Computed values

With a switching path (energies and Berry phases in r²SCAN), we obtain for MgZn4Se5 (P3m1) an ideal switching field of 62.8 MV/cm.

With HSE06, of the electrons alone, at long wavelengths, we obtain for BaLa2ZnO5 (I4/mcm) an optical birefringence of 0.021 and a refractive index n of 2.040.

With r2SCAN meta-GGA, we obtain for a (20-21) slab of AuInO2 (P6_3/mmc) (remark: may be polar) an E_surf of 1.1 J/m².

Calculations on a (31-2) slab of Na2ZnIn3 (Cm) with r2SCAN meta-GGA yield an E_surf of 0.5 J/m².

With HSE06 hybrid DFT, we obtain for LiNbN2 (Pnma) a volume of 12 Å³/atom.

Calculations on CaB2O4(I) with r²SCANh yield a theoretical smallest direct gap of 7.05 eV, a mass density of 2.72 g/cm3 and a formation energy with respect to competing phases of 24 meV per atom. When it is measured, the density is 2.702 g/cm³ (I).

Calculations on the (11-24) surface of Ba2Zn2Sb2O (P63/mmc) with r2SCAN meta-GGA yield an E_surf of 0.7 J/m².

Calculations on AgPd2Se3 (P-3m1) with HSE06 hybrid DFT yield a theoretical bandgap of 0.2 eV.

Calculations on YAuAl2 (Cmcm) (start: r²SCAN) with G0W0@r²SCAN yield a G0W0 quasiparticle lifetime of electrons 2 eV above the Fermi level of 7.1 fs, a G0W0 electron inelastic scattering length at 2 eV of 3.1 nm, a quasihole lifetime at 2 eV from one-shot GW of 8.2 fs, an inelastic mean free path (IMFP) of 2 eV holes from G₀W₀ of 3.9 nm and a G0W0 electron inelastic scattering length at 5 eV of 0.8 nm.

With r2SCAN meta-GGA, we obtain for a (201) slab of NdNiO2 (P4/mmm) an E_surf of 1.3 J/m².

With perturbation theory (r²SCAN), we obtain for ordered CdTe0.2Se0.8 (P3m1) an electronic contribution to the dielectric constant as entered in AMSET of 6.7.

Calculations on L12 Cu3Al with r2SCAN meta-GGA yield a volume of 12 Å³/atom.

With HSE06 hybrid DFT, we obtain for rhombohedral Al4C3 (R-3m) (remark: without LO-TO splitting) a maximum zone-center phonon frequency (no LO-TO splitting) of 890 cm⁻¹. In experiments on it, the highest zone-centre phonon is 864 cm⁻¹ (the highest of six Raman-active modes, at room temperature, by Raman spectroscopy, on a powder).

Calculations on Cs2HfTe3O12 (R-3m) with r2SCAN meta-GGA yield a ΔHf of -1.8 eV per atom.

With G0W0@r²SCAN, we obtain for Sr2Ca2Sb2O (I4/mmm) (start: r²SCAN, carriers: holes) a hole mass mh at the G_0W_0 level (min. over directions) of 0.28 m_e, a maximum directional hole effective mass (G₀W₀) of 2.07 m_e, an assured DOS mass md* for holes from G₀W₀ of 0.51 m_e, a G₀W₀ valence-band complexity factor of 1.5 and an assured Fermi surface complexity factor for holes from G0W0 of 1.5.

Calculations on ScTi4N5 (I4/m) with r2SCAN meta-GGA yield a net spin moment of 0.0 μ_B/atom.

With r²SCAN with the coupling to phonons, we obtain for Hf3AlC (Cmcm) a Sommerfeld constant γ from r2SCAN of 7.73 mJ/(mol K²).

Calculations on ordered Mg0.5Zn0.5O (Pna2_1) with HSE06 hybrid DFT yield a volume of 12 Å³/atom.

Calculations on Sc2MnCo3 (R-3m) with revTPSS yield a volume of 13 Å³/atom.

Calculations on ZnBeO2 (Pna21) with vdW-DF3-opt2 yield a volume of 9 Å³/atom.

Calculations on Cu2SnSe2S (Cc) (temperature: 300) with r2SCAN meta-GGA (remark: without scattering by electrons) yield a phonon thermal conductivity κph in the direction where it is highest, from the Boltzmann equation with r2SCAN at 300 K of 6.71 W/(m·K), a κL (avg., isotopically pure, 300 K, r2SCAN-BTE) of 6.35 W/(m·K), a κ_lat along the a axis at 300 K from the phonon Boltzmann equation in r2SCAN of 6.70 W/(m·K), a lattice thermal conductivity along the b axis at 300 K (BTE, r2SCAN) of 6.03 W/(m·K) and a lattice thermal conductivity along the c axis at 300 K (BTE, r2SCAN) of 6.26 W/(m·K).

With r²SCAN+rVV10, we obtain for LaOS (Cmce) a shear elastic modulus of 44 GPa and a Young's modulus E of 115 GPa.

With r²SCAN+rVV10, we obtain for SnGe2As3 (C2/m) a mass density of 5.38 g/cm3, a formation energy with respect to competing phases of 30 meV per atom and a cohesive energy per atom of 3.50 eV per atom.

Calculations on MgAgIn14 (P4/mmm) with r2SCAN meta-GGA yield a ΔHf of 0.0 eV per atom.